{"compound": "LiLuS2", "space_group": "R-3m, No. 166", "method": "r²SCAN", "lattice parameter a [Å]": 3.818, "c [Å]": 18.44, "experimental value": "a = 3.813, c = 18.41 Å"}